crystal  symmetry  case  theory  remark  result  measured
MoPt(101) slab  P4/mmm  9.0 Å thick film  HSE06  -  density of states within about 0.2 eV of the Fermi level 0.652 states/eV per atom  -
Ba2Mg6Ge3  P31m  N_{i}^{0}, 33-atom cell, μ_i = μ_i(pure element)  r2SCAN  -  formation energy -1.34 eV  -
ScMnRuSi2(100) slab  I-4m2  7.7 Å thick film  r2SCAN  -  magnetic moment 0.59 μB per atom  -
PtSSe  R-3m  -  r2SCAN+D3(BJ)  -  calculated widest gap near the Fermi level 0.314 eV; calculated gap between filled and empty levels 0.314 eV  -
ZrTi2Nb6(001) slab  C2/m  14.0 Å thick film  HSE06  -  work function 4.51 eV  -
ZrF4(001) slab  P2_1/c  7.7 Å thick film  PBEsol  -  calculated band gap 4.99 eV  -
Pb2SnSTe2(11-20) slab  P-3m1  8.8 Å thick film  r2SCAN  -  surface energy 0.24 J/m²  -
Mg2ZnS2Se  Cmc21  (100) surface, 6.0 Å film  HSE06  -  surface energy 0.60 J/m²  -
CaSiN2  I-42d  neutral Ca vacancy, 64-atom cell  HSE06  -  calculated widest gap near the Fermi level 4.684 eV; calculated gap between filled and empty levels 0.000 eV; net spin moment of the cell 2 μB; largest spin moment on one atom 0.193 μB  undoped CaSiN2 (Pbca): optical gap 4.5 eV (at an unstated temperature, by diffuse reflectance)
MgLaPd2Ga  I-4m2  Zr substituting for La, 1 in 5  r2SCAN  -  substitution energy 1.33 eV  -
V3Ru2Ga2  R-3m  -  PBEsol  -  volume 13.4 Å³ per atom  -
CoPt4Ni4  I4/mmm  Fe_{Ni}, substituted fraction x = 1/12  PBEsol  -  substitution energy -0.48 eV  -
Rb3RhCl2F4  C2/m  -  r2SCAN  doubtful: the cell and its end members may not have kept one structure  energy of mixing from Rb3RhCl6 and Rb3RhF6 in the P-3m1 structure 1.750 meV/atom  -
SrAl2Ge2O8  P-3  -  PBEsol  -  electron effective mass 0.44 electron masses  -
HfV3C4(11-20) slab  R-3m  7.5 Å thick film  vdW-DF3-opt1  doubtful: it includes the strain energy of another functional's geometry  surface energy 3.34 J/m²  -
Ta2MoN3  P-62m  -  HISS  -  density of states within about 0.4 eV of the Fermi level 0.420 states/eV per atom  -
TiCr2  Fd-3m  Sb substituting for Cr, 1 in 16  r2SCAN  -  lattice constant a 6.893 Å; mean distance from the doped site to its 6 nearest neighbours 2.574 Å; change in volume per atom 3.049 %  -
KSmS2  R-3m  -  r2SCAN  -  density of states within about 0.4 eV of the Fermi level 0.740 states/eV per atom; spin polarisation near the Fermi level 99.26 %; largest spin moment on one atom 4.986 μB  -
AgSnBi  R-3m  -  r2SCAN+SOC  -  calculated band gap 0.00 eV  -
Tl2Se3  C2/c  -  PBEsol  -  formation energy -0.19 eV per atom  -
PtV2Te6  -  Cl_{Te} (next to 1 Pt and 2 V) in a sheet, substituted fraction x = 1/18  r2SCAN  -  lattice constant a 3.747 Å; lattice constant b 19.64 Å; height between the outermost atoms 3.737 Å; mean distance from the doped site to its 3 nearest neighbours 2.580 Å; change in area per atom 0.093 %  -
K2NaPb2Cl8  P-1  -  PBEsol  doubtful: it relaxed to a cell whose proportions differ from the given one's by over 8%  formation energy -1.41 eV per atom  -
Ga7P3As4  R3m  Se_{As} (site 3 of 4), x_Se = 25%  r2SCAN  -  lattice constant a 3.974 Å; lattice constant c 68.22 Å; mean distance from the doped site to its 4 nearest neighbours 2.528 Å; change in volume per atom 2.598 %  -
HfZr4TiN6  P3m1  neutral N vacancy (site 6 of 6), 36-atom cell  r2SCAN  -  mean outward shift of the defect site's first shell of neighbours 0.047 Å; largest shift of a host atom 0.060 Å  -